DFT-PBE gives copper scandium oxide in R3m, no. 160 a volume of 13 Å³ per atom. Experiment gives CuScO2 (P63/mmc) a volume of 12.77 Å³/atom (100 K, diffraction).

DFT-PBE gives Hf3Ti2N5 in R-3m (+0.5% uniaxial strain along [11-20]) a volume of 11 Å³ per atom.

DFT-PBE predicts that PbNaAgSnSe₄ in C2, no. 5 (under 2 GPa) has a volume of 27 Å³ per atom.

PET-OMAD-S (machine-learned potential) predicts that W₃Al in Immm, no. 71 (+2.4% [001] uniaxial strain) has a volume of 16 Å³ per atom.

EAM (force field) predicts that Ag₈Cu₇Al in P3m1, no. 156 (-1.5% [112̄0] uniaxial strain) has a volume of 15 Å³ per atom.

PET-OMAD-S (machine-learned potential) predicts that RuPt₂Ni in P4/mmm, no. 123 has a volume of 14 Å³ per atom.

PET-OMat-S (machine-learned potential) gives Ag₅Ge₂ in R3̄m, no. 166 (ε_biax = -0.5% in the (101̄0) plane) a volume of 19 Å³ per atom.

SevenNet-l3i5 (machine-learned potential) predicts that CsRbGa₆ in Cm, no. 8 has a volume of 26 Å³ per atom.

CHGNet 0.3.0 (machine-learned potential) gives ZrOHCl in Pmm2, no. 25 (remark: doubtful: it relaxed to a cell whose proportions differ from the given one's by over 8%) a volume of 14 Å³ per atom.

PET-OMat-S (machine-learned potential) predicts that Fe₂CoNi in P4/mmm, no. 123 (-0.75% [100] uniaxial strain) has a volume of 11 Å³ per atom.

DFT-PBE predicts that CuAu-ordered Ga₂AsSb has a volume of 27 Å³ per atom.

PET-OMat-S (machine-learned potential) predicts that HfVO₄ in Cmmm, no. 65 (-1% [001] uniaxial strain) has a volume of 11 Å³ per atom.

SevenNet-0 (machine-learned potential) predicts that Ga3AlAs4 in P3m1 (+1% biaxial strain in the (0001) plane) has a volume of 24 Å³ per atom.

GFN1-xTB (tight binding) predicts that Ti₃GeO₈ in P3m1, no. 156 has a volume of 21 Å³ per atom.

DFT-PBEsol predicts that BaSrZr₂O₆ in P4/mmm, no. 123 has a volume of 14 Å³ per atom.

DFT-PBE predicts that Hf₃NbC₂N₂ in Cm, no. 8 (-1.5% [001] uniaxial strain) has a volume of 12 Å³ per atom.